Computed values

| Compound | Symmetry | Case | Functional | Remark | Result | experiment |
|---|---|---|---|---|---|---|
| MgCd2ZnS4 | Pm | -1.2% biaxial strain in the (001) plane | LDA | - | effective mass of electrons 0.16 m0 | - |
| Fe2 Mn1 Ni3 | P2/m, #10 | - | PBE | - | N(E) within ~0.2 eV of EF 0.728 states/eV per atom; spin polarization around the Fermi energy -32.72 %; max. atomic spin moment ms 3.269 Bohr magnetons | - |
| GaAl2PAs2 | Cm | -1.5% biaxial strain in the (001) plane | AM05 | - | effective mass of electrons 0.33 m0 | - |
| ordered Sn0.125Si0.375Ge0.5 | P-4m2, #115 | +1.6% strain along the [001] axis, no transverse cell relaxation | PBE | - | strain energy 2.122 meV atom⁻¹; uniaxial stress (+ tensile, − compressive) 1.782 GPa | - |
| Al1 In2 N3 | Imm2, #44 | -3.6% [001] uniaxial strain | HSE06@PBE | - | theoretical VBM–CBM gap 1.7 eV | - |
| Al1 Nb1 O6 Sr2 | P4/mmm, #123 | - | PBEsol | doubtful | effective mass of electrons 0.40 m0 | - |
| Al4 Cu3 Ni1 | R3, #146 | - | PET-OMat-S (machine-learned potential) | - | bulk modulus B 124 GPa | - |
| Al1 N2 Y1 | P3m1, #156 | - | PET-OMat-S (machine-learned potential) | - | softest optical mode frequency at q = 0 (negative if unstable) 62.71 cm^-1 | - |
| CuAu-ordered GaInP2 | P-4m2 | - | PET-OMAD-S (machine-learned potential) | - | formation energy -0.3 eV atom⁻¹ | - |
| ordered Sn0.5Ge0.5C7 | P-42m, #111 | - | PBE | - | softest optical mode frequency at q = 0 (negative if unstable) 197.4 cm^-1 | - |
| CdMgSTe | R3m | +3% biaxial strain in the (10-10) plane, other dimensions held | PBE | - | strain energy 14.12 meV atom⁻¹; mean in-plane stress σ∥ (positive = tensile) 2.536 GPa | - |
| Ruddlesden-Popper Sr2ZrO4 | - | -2.4% [001] uniaxial strain | PET-OMAD-S (machine-learned potential) | - | atomic volume 15 Å³ per atom | - |
| orthorhombic ZnGeN2 | Pna21 | +2.4% biaxial strain in the (001) plane | PBE | - | strain energy 14.38 meV atom⁻¹; mean in-plane stress σ∥ (positive = tensile) 7.990 GPa | - |
| Ga2 Se2 Te1 | R-3m, #166 | at the lattice parameters of Sb2Se2Te | rVV10 | - | mean nearest-neighbour (NN) spacing 2.796 Å; avg. NN distance at the Ga site (6 neighbors) 2.937 Å | - |
| ordered GaSe0.5S0.5 | P-6m2, #187 | - | PBE0@PBE | - | theoretical VBM–CBM gap 2.5 eV | - |
| hexagonal HfB2 | - | (0001) in-plane biaxial strain of +1.6% | PBEsol | without LO-TO splitting | highest-frequency Γ mode without LO–TO splitting 760 cm^-1 | - |
| Hf1 Pd1 Se4 | P2/m, #10 | - | LDA (VWN) | - | N(E) within ~0.2 eV of EF 0.288 states/eV per atom | - |
| PbCdSeTe | R3m | on the lattice of PbHgSeTe | HSE06@PBE | - | theoretical smallest direct gap 1.390 eV | - |
| MoAsBr | R3m | - | PBEsol0 | - | theoretical smallest direct gap 2.099 eV | - |
| Ir1 O4 Sr2 | I4/mmm, #139 | - | SevenNet-l3i5 (machine-learned potential) | - | atomic volume 14 Å³ per atom | Ir1 O4 Sr2 (I41/acd): volume 13.89 Å³/atom (diffraction) |
| Ca1 O6 Sn2 Sr1 | P4/mmm, #123 | - | SevenNet-0 (machine-learned potential) | without LO-TO splitting | highest-frequency Γ mode without LO–TO splitting 747 cm^-1 | - |
| La5 Pb3 | P6_3/mcm, #193 | +2.4% biaxial strain parallel to (0001), zero out-of-plane strain | PET-MAD-S 1.6 (machine-learned potential) | - | strain energy 12.62 meV atom⁻¹; mean in-plane stress σ∥ (positive = tensile) 2.271 GPa | - |
| KLaSn2O6 | P4/mmm | +3% uniaxial strain along [001] | PBEsol | - | atomic volume 14 Å³ per atom | - |
| Al1 Cu2 Ga1 O4 | P-3m1, #164 | (0001) in-plane biaxial strain of -1% | GW (G₀W₀@PBEsol) | - | theoretical smallest direct gap 3.296 eV | - |
| PtAu | R-3m | - | LDA | - | atomic volume 16 Å³ per atom | - |
| As1 Cl1 Ta1 | R3m, #160 | P = 1 GPa | PBE+D3(BJ) | - | (V − V0)/V0 -1.915 % | - |
| Al3 As1 P2 | P3m1, #156 | (0001) in-plane biaxial strain of +2.4% | PBE | - | cell parameter a 4.040 Å; lattice constant c 9.554 Å; mass per unit volume 2.678 g/cm3; mean nearest-neighbour (NN) spacing 2.412 Å; shortest bond length from As to its first coordination sphere 2.478 Å; distance from arsenic to the furthest atom in its first coordination sphere 2.479 Å | - |
| Cs2RbBr3 | I4/mmm | - | PBE | doubtful | hole effective mass (harmonic mean over directions) 1.720 m0 | - |
| Cd2 Hg1 Mg1 Te4 | Cm, #8 | -2.4% [001] uniaxial strain | HSE06+D3(BJ) | - | theoretical VBM–CBM gap 1.4 eV | - |
| Br4 Na2 Zn1 | Pnma, #62 | (001) in-plane biaxial strain of +1.6% | PET-OMat-S (machine-learned potential) | - | strain energy 1.026 meV atom⁻¹; mean in-plane stress σ∥ (positive = tensile) 0.315 GPa | - |
| C2 Pb1 Si1 | P3m1, #156 | ordered P3m1 structure with 38% unlike-atom pairs | PBEsol | doubtful: it includes the strain energy of another functional's geometry | relative energy vs. P63mc ordering 14.62 meV atom⁻¹ | - |
| Ag1 Cu1 Ni4 Sn2 | R-3m, #166 | (0001) in-plane biaxial strain of +0.8% | PBE | - | strain perpendicular to the (0001) plane -0.591 % | - |